Computed values

Q: What does PET-OMat-S (machine-learned potential) give for In3P2Sb in P3m1?
A: The formation energy is -0.14 eV atom⁻¹.

Q: What does SCAN give for FeCo₃ in Pm3̄m?
A: The formation energy is -0.07 eV atom⁻¹.

Task: estimate the PET-OMat-S (machine-learned potential) result for MnZnPI in Cm (remark: doubtful).
Answer: formation energy -0.15 eV atom⁻¹

Task: estimate the PBE+D3(BJ) result for ordered InTe₀.₅Se₀.₅ in R3m.
Answer: formation energy -0.36 eV atom⁻¹

Q: What does r2SCAN+rVV10 give for LiNbO3-type magnesium titanium trioxide in R3c?
A: The formation energy is -3.28 eV atom⁻¹.
Measurements on MgTiO3 (R-3) find a formation enthalpy of -1576.2 kJ/mol.

Q: What does rev-vdW-DF2 give for ordered Ti₀.₅Zr₀.₅N in P4/mmm?
A: The formation energy is -1.95 eV atom⁻¹.

Q: What does PET-OMAD-S (machine-learned potential) give for TiNbCN in R3m?
A: The formation energy is -1.25 eV atom⁻¹.

Q: What does DFT-PBEsol give for InF₃ (indium trifluoride) in P321?
A: The formation energy is -2.48 eV atom⁻¹.
In experiments on InF3 (R-3c), the formation enthalpy is -1189 kJ/mol.

Q: What does revPBE give for Sn₂CGe in P3m1?
A: The formation energy is 0.69 eV atom⁻¹.

Q: What does RPBE give for HfZrN2 in P-6m2?
A: The formation energy is -1.54 eV atom⁻¹.

Q: What does MS2 give for CuPt-ordered GaP₀.₅As₀.₅?
A: The formation energy is -0.38 eV atom⁻¹.

Q: What does DFT-r2SCAN give for ordered PtGe₀.₂₅Si₀.₇₅ in Pmc2₁?
A: The formation energy is -0.63 eV atom⁻¹.

Task: estimate the PW91 result for In₂NP in P3m1.
Answer: formation energy 0.02 eV atom⁻¹

Q: What does DFT (LDA) give for layered perovskite Na₂La₂Ti₃O₁₀ (remark: doubtful: it includes the strain energy of another functional's geometry)?
A: The formation energy is -3.33 eV atom⁻¹.

Q: What does revPBE give for ordered Si₀.₅Ge₀.₅ in P3̄m1?
A: The formation energy is 0.04 eV atom⁻¹.

Task: estimate the PET-OMat-S (machine-learned potential) result for Heusler Rh₂CuSn.
Answer: formation energy -0.34 eV atom⁻¹

Q: What does DFT-PBEsol give for TiCoAg₂Al₂ in Amm2 (remark: doubtful: it includes the strain energy of another functional's geometry)?
A: The formation energy is -0.13 eV atom⁻¹.

Task: estimate the PET-OMAD-S (machine-learned potential) result for GeMoCSn in Pmm2.
Answer: formation energy 0.66 eV atom⁻¹

Task: estimate the r2SCAN+rVV10 result for In6Te2Se3S in Cm (remark: doubtful: it includes the strain energy of another functional's geometry).
Answer: formation energy -0.58 eV atom⁻¹

Q: What does DFT-PBEsol give for a 2D sheet of HgCl₂ (mercury dichloride) (remark: doubtful)?
A: The formation energy is -0.62 eV atom⁻¹.

Task: estimate the DFT-PBEsol result for Ni₃In₅Al in P3m1.
Answer: formation energy -0.17 eV atom⁻¹

Task: estimate the SCAN result for Rb₂CdHfSe₄ in P6̄m2 (remark: doubtful: it includes the strain energy of another functional's geometry).
Answer: formation energy -0.90 eV atom⁻¹

Task: estimate the DFT-PBEsol result for LiAgP₂S₆ in C2.
Answer: formation energy -0.39 eV atom⁻¹

Task: estimate the PET-OMat-S (machine-learned potential) result for Na₅AgTe₃ in P6̄2m.
Answer: formation energy -0.68 eV atom⁻¹

Task: estimate the PET-MAD-S 1.6 (machine-learned potential) result for NaGaF₄ in I4̄m2.
Answer: formation energy -2.84 eV atom⁻¹

Q: What does DFT-PBE give for Ni₉Zn₇Sb₈ in Fm3̄m?
A: The formation energy is -0.19 eV atom⁻¹.

Q: What does DFT (LDA) give for ScB₂N₃ in P6̄m2 (remark: doubtful: it includes the strain energy of another functional's geometry)?
A: The formation energy is -0.04 eV atom⁻¹.

Q: What does r2SCAN+rVV10 give for Co₂NiPtGe₂Si₂ in I4mm (remark: doubtful: it includes the strain energy of another functional's geometry)?
A: The formation energy is -0.20 eV atom⁻¹.

Task: estimate the DFT-PBEsol result for HfSiO₄ (hafnium(IV) silicate) in P321.
Answer: formation energy -2.92 eV atom⁻¹
As measured, HfSiO4 (hafnon (zircon structure), I41/amd) has a formation enthalpy of -2050.6 kJ/mol (298 K, drop solution calorimetry).

Q: What does DFT-PBEsol give for B2 NiGa?
A: The formation energy is -0.42 eV atom⁻¹.
As measured, it has a formation enthalpy of -89.7 kJ/mol (give or take 0.02, by high-temperature direct synthesis calorimetry).

Task: estimate the PET-MAD-S 1.6 (machine-learned potential) result for Ag₂FCl in P4/mmm.
Answer: formation energy -0.87 eV atom⁻¹

Task: estimate the DFT-PBEsol result for CrFeSeTe in P3m1.
Answer: formation energy -0.02 eV atom⁻¹